Calculated properties

tetragonal Rb2TeI6, neutral vacancy on the rubidium sublattice, calculated in a cell of 36 atoms by r2SCAN => mean outward shift of the defect site's first shell of neighbours 0.050 Å, largest shift of a host atom 0.154 Å
SrPdRhGe2 [P4/nmm] by PBEsol => density of states within about 0.4 eV of the Fermi level 0.440 states/eV per atom
CsCu2Cl2I [P21/m], neutral chlorine interstitial, pure-element reservoirs, 24-atom supercell by r2SCAN => formation energy 0.0 eV
LuIr3B2 [P6/mmm], neutral vacancy on the boron sublattice, pure-element reservoirs, 36-atom supercell by r2SCAN => formation energy 0.5 eV
LiNb3O8 [Cm], magnesium-on-lithium substitution, 1 of 4 replaced by HSE06 => computed widest gap near the Fermi level 3.155 eV, computed gap between filled and empty levels 0.000 eV, largest spin moment on one atom 0.159 μB; vs experimental value: undoped LiNb3O8 (P21/c): band gap = 3.89 eV (powder, optical absorption edge)
Sc2CdSnO6 [R3] by LDA => computed widest gap near the Fermi level 2.601 eV, computed gap between filled and empty levels 2.601 eV
HfZr3Ir4Ni4 [Cm] by AM05 => density of states within about 0.4 eV of the Fermi level 0.771 states/eV per atom
wolframite-type MgMoO4, scandium-on-magnesium substitution, 1 of 4 replaced by r2SCAN => lattice constant a 4.720 Å, lattice constant b 5.678 Å, lattice constant c 4.942 Å, mean distance from the doped site to its 6 nearest neighbours 2.113 Å, change in volume per atom 1.628 %
Ag3AsO4 [R3c] by HSE06 (remark: doubtful) => onset of strong absorption (10 per μm) 4.347 eV, reflectance at 589 nm 10.56 %, refractive index at 589 nm 1.962, extinction coefficient at 589 nm 0.021, refractive index at 193 nm 2.150, extinction coefficient at 193 nm 0.531
CoAuCuSn3 [P-3m1], (10-10) surface, 3.5 Å film by HSE06 => density of states within about 0.2 eV of the Fermi level 0.401 states/eV per atom
CeY2In3 [P4/mmm] by PBEsol => density of states within about 0.4 eV of the Fermi level 1.899 states/eV per atom, spin polarisation near the Fermi level 31.28 %, largest spin moment on one atom 0.547 μB
ZrTi3N4 [Pmmm], bismuth-on-titanium substitution (site 1 of 2), 1 of 12 replaced by PBEsol => substitution energy 8.0 eV
Ta4V4Ga3Ge [P2/m] by HSE06 => volume 15 Å³ per atom
La6SbTe3S2 [C2/m], (010) surface, 6.5 Å film by r2SCAN+SOC => density of states within about 0.2 eV of the Fermi level 0.529 states/eV per atom
Pt5ZnAl2 [Cmmm] by PBEsol => density of states within about 0.4 eV of the Fermi level 0.207 states/eV per atom
Si2Te3 [P-31m], two-dimensional crystal, layer number N = 1 by LDA => work function 4.9 eV